Computed values

With EAM (force field), we obtain for PtNi3 [I4/mmm, No. 139] an atomic volume of 11 A^3/atom.
With r²SCAN, we obtain for CsBS2 [Immm, No. 71] an atomic volume of 26 A^3/atom.
With GGA-PBEsol, we obtain for Ga3Al2P4As [R3m, No. 160] (+1% biaxial strain in the (0001) plane) an atomic volume of 21 A^3/atom.
Calculations on cubic double perovskite strontium aluminum tantalate with r²SCAN yield an atomic volume of 12 A^3/atom.
With SevenNet-0 (machine-learned potential), we obtain for K2BaPtO4 [I-4m2, No. 119] an atomic volume of 19 A^3/atom.
Calculations on Y2CoPt [P4/mmm, No. 123] with r²SCAN yield an atomic volume of 20 A^3/atom.
Calculations on C2H6Mg [P21/c, No. 14] with rVV10 yield an atomic volume of 9 A^3/atom.
With PET-OMat-S (machine-learned potential), we obtain for Sc2CrCu9 [P4/mmm, No. 123] an atomic volume of 14 A^3/atom.
Calculations on Sc2In3Al2N7 [I4mm] with r²SCAN yield an atomic volume of 11 A^3/atom.
As measured, CoFe (Pm-3m) has a volume of 11.66 Å³/atom (diffraction). Calculations on CoFe [P-3m1, No. 164] with HSE yield an atomic volume of 12 A^3/atom.
Calculations on SnHg2STe2 [P-3m1] with PET-OMat-S (machine-learned potential) yield an atomic volume of 28 A^3/atom.
With GGA-PBEsol, we obtain for CrCoAl [I4mm, No. 107] an atomic volume of 11 A^3/atom.
In experiments on AgNCO (P21/m) at ambient pressure, the volume is 14.89 Å³/atom (diffraction). With r²SCAN+D3(BJ), we obtain for AgNCO [P21/m, No. 11] (at 1.5 GPa) an atomic volume of 13 A^3/atom.
With PET-OMAD-S (machine-learned potential), we obtain for Zn4Ag3 [I4/mmm, No. 139] (remark: doubtful: it relaxed to a cell whose proportions differ from the given one's by over 8%) an atomic volume of 15 A^3/atom.
Calculations on Ga2AlP3 [Cm] with CHGNet 0.3.0 (machine-learned potential) yield an atomic volume of 21 A^3/atom.
Calculations on La4Pb2O [I4/mmm, No. 139] (-1.2% uniaxial strain along [100]) with GGA-PBEsol yield an atomic volume of 29 A^3/atom.
With PET-OMAD-S (machine-learned potential), we obtain for Mn6Fe3Co2Ni [Cm, No. 8] (+1.5% biaxial strain in the (001) plane) an atomic volume of 10 A^3/atom.
Calculations on Cu6Sn [R-3m, No. 166] with SOGGA yield an atomic volume of 13 A^3/atom.
Calculations on ZrMoSn2S8 [C2/m, No. 12] (+1.2% uniaxial strain along [100]) with PET-MAD-S 1.6 (machine-learned potential) yield an atomic volume of 23 A^3/atom.
With EAM (force field), we obtain for Ta3W2Mo3 [Pmmm, No. 47] an atomic volume of 16 A^3/atom.
Calculations on LaGe3 [P63/mmc, No. 194] with GGA-PBEsol yield an atomic volume of 21 A^3/atom.
Calculations on RePd5 [Cmmm, No. 65] with HSE yield an atomic volume of 15 A^3/atom.
In the lab, InN (P63mc) shows a volume of 15.39 Å³/atom (diffraction). With vdW-DF3-opt1, we obtain for wurtzite indium(III) nitride an atomic volume of 16 A^3/atom.
With r²SCAN, we obtain for TiTa2Mo5 [I4/mmm, No. 139] (-1.6% uniaxial strain along [110]) an atomic volume of 16 A^3/atom.